Simulation summary

formula, space group, case, lab value, method, remark, result
monoclinic Ge1 Pt1 Sb2 Se4 Te1, "Cm, No. 8", -, -, PBE, -, atomic volume 26 Å³ per atom
hexagonal germanium(IV) oxide, "P6222, No. 180", at p = 6 GPa, GeO2 (P42/mnm) at ambient pressure: volume = 9.20 Å³/atom (diffraction), PBE, -, atomic volume 16 Å³ per atom
monoclinic Al1 As2 Ga2 Sb1, "Cm, No. 8", -, -, PET-OMat-S (machine-learned potential), -, atomic volume 26 Å³ per atom
orthorhombic Sc3InAl2N6 (scandium indium aluminum nitride), "Amm2, No. 38", -, -, PBEsol, -, calculated energy gap 1.4 eV
cubic CoPb2TeO6, -, -, volume = 12.82 Å³/atom (diffraction), PBE, not the ground state, atomic volume 13 Å³ per atom
orthorhombic WMo3S8 (tungsten molybdenum sulfide), "Imm2, No. 44", -0.5% (010) biaxial strain, -, PBE+D3(BJ), -, atomic volume 17 Å³ per atom
corundum-type divanadium trioxide, -, uniaxial [0001] strain of +3%, -, PBE, "doubtful: the run may have ended in a false, metastable or unconverged electronic or spin state", net spin moment 0.5 μB per atom
rhombohedral As1 In5 Sb4, "R3m, No. 160", -, -, PBEsol, -, formation energy from the elements -0.1 eV/atom
tetragonal Ca1 I1 N1 Na2, "P4/mmm, No. 123", uniaxial [100] strain of -1.5%, -, PET-OMat-S (machine-learned potential), -, energy relative to the unstrained structure 0.781 meV per atom; axial stress under uniaxial loading (tensile positive) -0.719 GPa
orthorhombic dibarium stannate, "Pnma, No. 62", -, -, PBEsol, -, effective mass of electrons 0.39 mₑ
trigonal Mg2Cd3Zn3O8 (magnesium cadmium zinc oxide), "P3m1, No. 156", -, -, PBEsol, -, calculated energy gap 0.3 eV
monoclinic Al3V3N8 (aluminum vanadium nitride), "Pm, No. 6", -, -, SevenNet-l3i5 (machine-learned potential), without LO-TO splitting, maximum zone-center phonon frequency (no LO-TO splitting) 856 cm^-1
Mn3NiN, P-4m2, -, -, AM05, -, electronic density of states near the Fermi level (within about 0.4 eV) 0.964 states/eV per atom; largest local magnetic moment (spin contribution) 2.272 μB
hexagonal Co6 Ge3 Si3 Ti1, "P-6m2, No. 187", -, -, LDA, doubtful: it includes the strain energy of another functional's geometry, formation energy from the elements -0.6 eV/atom
RbNaPb2Br6, P4/mmm, -, -, LDA, -, frequency of the lowest Γ-point optical mode (negative values denote imaginary frequencies) -86.07 cm^-1
tetragonal MnFePtNi9 intermetallic, "P4mm, No. 99", -, -, PBEsol, -, atomic volume 11 Å³ per atom